According to LDA (VWN), Ru3Rh (Pm-3m) (remark: doubtful: it includes the strain energy of another functional's geometry) has an energy of mixing from Ru and Rh in the Fm-3m structure of -12.55 meV/atom.
According to DFT-LDA, O3-type NaCrS2 (R-3m) has a largest spin moment on one atom of 2.739 μB. Measurements on NaCrS2 (R-3m) find an ordered moment of 3 μB (O3-type layered, rhombohedral, for Cr, quoted experimental value).
According to PET-OMAD-S (machine-learned potential), the (0 0 1) surface plane of orthorhombic Mo2W (Fmmm, No. 69) (13.5 Å thick) has a surface energy of 3.00 J/m2.
At the PBE+D3(BJ) level, a sheet of WSeS (C2/m) (1 layer) shows an ionization potential of 5.31 eV.